DFT results

Crystal & Space group & Case & Functional & Remark & Result & expt. \\
\hline
MnRuCo₂Pb₂ & P-3m1 & -0.75% strain applied along the [1-100] axis & r2SCAN & - & magnetization M 1.05 μB/atom & - \\
ordered PdNiGe₀.₅Si₁.₅ & Pm & - & PBE & doubtful: it includes the strain energy of another functional's geometry & E_form -0.45 eV atom⁻¹ & - \\
Na₃Tl₂CoO₄ & Pmn2₁ & - & r2SCAN & - & maximum spin magnetic moment on a single atom 2.870 μ_B & - \\
SnSi7C8 & P3m1 & - & HSE06@PBE & - & calculated E_gap 1.45 eV & - \\
Ba2ScNbO6 & I4/mmm & on the lattice of Sr2ScNbO6 & HSE06 & - & calculated minimum direct energy gap 4.247 eV & - \\
AuBiH₄ & Cmmm & at 4.5 GPa & LDA & - & cell volume per atom 11.3 Å³/atom & - \\
ordered GeS₀.₂₅Se₀.₂₅Te₀.₅ & Pm & - & rev-vdW-DF2 & - & CBM effective mass 0.25 m0 & - \\
Au2BiSbSe4 & Cc & - & HSEsol & - & calculated E_gap 1.37 eV & - \\
ordered Ge₀.₅Si₀.₅O₂ & P2₁/c & +1% strain applied along the [010] axis & RPBE & - & m_h* (harmonic average over directions) 1.303 m0 & - \\
SnSi₂C₃ & P3m1 & - & PBE & - & cell volume per atom 12.4 Å³/atom & - \\
Ta2NiO5 & - & sheet & PBEsol & - & ionization energy 6.15 eV & - \\
HfVCSi & R3m & at 20 GPa & PBEsol & - & magnetization M 0.07 μB/atom & - \\
ordered In₀.₅Ga₁.₅O₃ & Cm & +1.5% biaxial (001) strain at constant perpendicular cell length & PBE & - & calculated minimum direct energy gap 1.423 eV & In0.5Ga1.5O3 (alloy, monoclinic beta-Ga2O3 type (dominant), C2/m): band gap = 4.55 eV (film) \\
HfTi₂SiO₈ & Pm & -1.5% strain applied along the [010] axis & LDA & doubtful: the differences between the cells may be largely numerical noise or rounding & CBM effective mass 0.99 m0 & - \\
ordered Sn₀.₅Si₂Ge₁.₅C & Cm & - & SevenNet-l3i5 (machine-learned potential) & without LO-TO splitting & highest phonon wavenumber at q = 0 (without LO–TO splitting) 808 cm^-1 & - \\
ordered InAl₀.₅Ga₀.₅NAs & Fmm2 & - & PBEsol & - & DOS near E_F (about ±0.2 eV) 0.241 states/eV per atom & - \\
BiAsPI & P3m1 & at 0.5 GPa & PBE+D3 & - & DOS near E_F (about ±0.4 eV) 0.388 states/eV per atom & - \\
Sc₃In₂GaN₆ & R3 & - & HSE06 & - & calculated E_gap 2.60 eV & - \\
BiCl₃ & - & sheet & PBEsol & - & calculated minimum direct energy gap 3.395 eV & - \\
ordered Ge₁.₅Si₁.₅N₄ & Pm & +1.6% biaxial (010) strain at constant perpendicular cell length & r2SCAN & doubtful & m_h* (harmonic average over directions) 7.888 m0 & - \\
YScAl₂O₆ & P2₁/c & - & r2SCAN & - & average Sc-site bond length (4 nearest neighbors) 2.051 angstrom & - \\
tetragonal EuTiO₃ & - & +2.4% (001) biaxial strain & r2SCAN & - & magnetization M 1.40 μB/atom & unstrained EuTiO3 (I4/mcm): saturation moment per atom = 1.386 μB (powder, in a saturating field, 1.3 K, saturation magnetisation above 1.4 T) \\
NaLaSn₂O₆ & Pmm2 & - & HSE06@PBE & - & calculated minimum direct energy gap 4.136 eV & - \\
RbLaCuO₃ & Imm2 & at 8 GPa & PW91 & - & cell volume per atom 14.8 Å³/atom & - \\
ScCu₂InO₄ & C2/m & +3.6% (100) biaxial strain & SevenNet-0 (machine-learned potential) & - & strain energy per atom 19.92 meV/atom; average of the two in-plane principal stresses (tension taken as positive) 6.182 GPa & - \\
ordered Zr₀.₅Ti₀.₅S₂ & P-3m1 & - & LDA & - & shear modulus (VRH average) 35.16 GPa; Hill-averaged Young's modulus 84.16 GPa; elastic modulus C11 148.5 GPa; elastic modulus C12 30.14 GPa; elastic modulus C13 10.29 GPa; elastic modulus C33 61.75 GPa & - \\
PtPd₃Ge₄ & Pm & - & PET-OMat-S (machine-learned potential) & - & E_form -0.46 eV atom⁻¹ & - \\
cubic ZrO₂ & Fm-3m & at 12 GPa & rigid-ion Morse (force field) & without LO-TO splitting & highest phonon wavenumber at q = 0 (without LO–TO splitting) 755 cm^-1 & ZrO2 (monoclinic, P21/c) at ambient pressure: highest zone-centre phonon = 757 cm⁻¹ (highest Raman-active mode, Raman spectroscopy) \\
AlB₃As₄ & P-43m & - & r2SCAN & - & density ρ 4.663 g/cc; avg. NN distance r_NN 2.162 angstrom; unit-cell parameter a 5.038 angstrom; average B-site bond length (4 nearest neighbors) 2.139 angstrom & - \\
rutile VO₂ & P4₂/mnm & +1.2% strain applied along the [001] axis & PBEsol & - & unit-cell parameter a 4.524 angstrom; c-axis length 2.840 angstrom; density ρ 4.738 g/cc; avg. NN distance r_NN 1.913 angstrom; shortest O nearest-neighbour distance 1.913 angstrom; maximum distance from O to its first-shell neighbors 1.917 angstrom & unstrained VO2 (C4 (rutile type), P42/mnm): density = 4.65 g/cm³; unstrained VO2 (rutile, P42/mnm): a = 4.555, c = 2.851 Å (metallic phase, above 340 K transition) \\
ZnSiO₃ & R32 & +2% (0001) biaxial strain & rigid-ion Morse (force field) & - & cell volume per atom 9.2 Å³/atom & unstrained ZnSiO3 (C2/c): volume = 11.05 Å³/atom (diffraction) \\
ScLuO₃ & R-3c & - & PBE & - & E_form -3.40 eV atom⁻¹ & - \\